Simulation summary

crystal, symmetry, case, functional, remark, result, experiment
V3Cr2Al, P4/mmm, -, PET-OMat-S (machine-learned potential), -, lowest zone-center optical phonon frequency (negative if imaginary) 88.26 1/cm, -
epsilon-Co3N, -, under biaxial strain of +0.8% in the (10-10) plane, HSEsol, -, computed band-gap energy 0.00 eV, -
Cs2SiH6, "Fm-3m, cubic", under uniaxial strain of +2% in the [001] direction, GGA-PBEsol, -, electron effective mass m* 0.42 m0, -
CeSF, "P4/nmm, tetragonal", "+1.5% equibiaxial strain in (001), other strain components zero", r²SCAN, "doubtful: the average over energy may be far from the value at the Fermi level itself, and can even change the other way", electronic DOS in a window of about ±0.2 eV centered on the Fermi energy 1.626 states/eV per atom, -
Li2Ta2SeO3, "P3m1, trigonal", -, HSE, -, computed minimum direct band gap 2.153 eV, -
RbMgAs, P4/nmm, on the lattice of RbMgSb, GGA-PBEsol, -, c11 37.73 GPa; c12 -1.00 GPa; c13 1.15 GPa; c33 -2.11 GPa; c44 9.73 GPa, -
La3TaS7, "Cmcm, orthorhombic", under biaxial strain of +1% in the (001) plane, PET-OMAD-S+D3(BJ) (machine-learned potential), -, average volume per atom 22.5 Å3/atom, -
CoCu5Al, "I4mm, tetragonal", -, GGA-PBEsol, -, unit-cell parameter a 2.601 angstrom; lattice constant c 24.14 angstrom; ρ 8.207 g cm⁻³; average nearest-neighbour interatomic distance 2.509 angstrom, -
W2N, P-31m, on the lattice of Cr2N, r²SCAN+rVV10, -, electronic DOS in a window of about ±0.2 eV centered on the Fermi energy 0.373 states/eV per atom, -
ordered Hg0.25Cd0.75Se0.5Te0.5, "R3m, rhombohedral", under biaxial strain of -2% in the (10-10) plane, r²SCAN, -, computed band-gap energy 0.17 eV, -
ilmenite NiTiO3, R-3, +2% uniaxial strain along [0001], vdW-DF2, -, total magnetic moment per atom 0.40 μ_B/atom, "unstrained NiTiO3 (R-3): saturation moment per atom = 0.446 μB (in a saturating field, 1.5 K, pulsed-field magnetisation)"
GaBN2, "P-4m2, tetragonal", -, GGA-PBEsol, without LO-TO splitting, top zone-centre optical mode 933 1/cm, -
Pb3Hg2S4Te, "Imm2, orthorhombic", -, HSE, -, average volume per atom 33.6 Å3/atom, -
Pb2Hf2ZrO8, "C2/m, monoclinic", under 15 GPa pressure, r²SCAN, -, unit-cell parameter a 11.39 angstrom; length of lattice vector b 6.271 angstrom; lattice constant c 5.431 angstrom; ρ 9.063 g cm⁻³; average nearest-neighbour interatomic distance 2.080 angstrom; smallest first-neighbour distance of oxygen 2.004 angstrom, -
C3H9ClSi, "P21/m, monoclinic", under 1 GPa pressure, r²SCAN+D3(BJ), doubtful, directionally averaged hole effective mass (harmonic mean) 1.724 m0, -
ordered Ge1.5Si0.5C, "Cm, monoclinic", -, GGA-PBEsol, -, average volume per atom 14.6 Å3/atom, -
thiourea (CH4N2S), "Pnma, orthorhombic", under 2 GPa pressure, DD-r²SCANH, -, computed minimum direct band gap 5.777 eV, -
WSn2S6, "C2/m, monoclinic", under uniaxial strain of +1% in the [010] direction, LDA, -, electronic DOS in a window of about ±0.2 eV centered on the Fermi energy 0.502 states/eV per atom, -
ordered PbSn0.5Si0.5P2, "I-4, tetragonal", -, SOGGA11, doubtful: it relaxed to a cell whose proportions differ from the given one's by over 8%, E_f -0.03 eV/atom, -
PdNiGe2, "P21/m, monoclinic", -, BEEF-vdW, -, average volume per atom 15.5 Å3/atom, -
α-Mg2C3, -, -, HSEsol, -, computed minimum direct band gap 3.476 eV, -
BaSrCa2As2O, "I4mm, tetragonal", -, GGA-PBEsol, -, E_f -1.77 eV/atom, -
AlGa4NP4, "R3m, rhombohedral", constrained to the AlGa4NAs4 lattice, GGA-PBEsol, -, computed band-gap energy 0.00 eV, -
Ca2TaO3, C2/m, -, r²SCAN, "doubtful: the cells may be in different spin or electronic states, so their differences needn't come from the stated change", average volume per atom 12.3 Å3/atom, -
Y3TaO7, Cmcm, -, r²SCAN, -, E_f -3.77 eV/atom, -
Ta4CrFe3, "I4/mmm, tetragonal", "ordered, space group I4/mmm, 50% unlike pairs", GGA-PBEsol, -, total magnetic moment per atom 0.20 μ_B/atom, -
SrAg2SnS4, I222, -0.8% uniaxial strain along [010], MS0, -, computed band-gap energy 0.58 eV, -
Rb2HCl, "P4/mmm, tetragonal", -, LDA, -, average volume per atom 30.3 Å3/atom, -
TiSnPtS6, R3, -, r²SCAN+D3(BJ), -, directionally averaged hole effective mass (harmonic mean) 0.996 m0, -
CdGaPTe, R3m, -, LDA, doubtful: it includes the strain energy of another functional's geometry, E_f -0.21 eV/atom, -
TiSiO4, "Pmmm, orthorhombic", under biaxial strain of -3% in the (001) plane, GGA-PBEsol, without LO-TO splitting, top zone-centre optical mode 952 1/cm, -
HgCN2, P21/c, -1% biaxial strain in the (001) plane, r²SCAN+rVV10, -, longest Hg–X distance (X = first-shell neighbor) 2.115 angstrom, -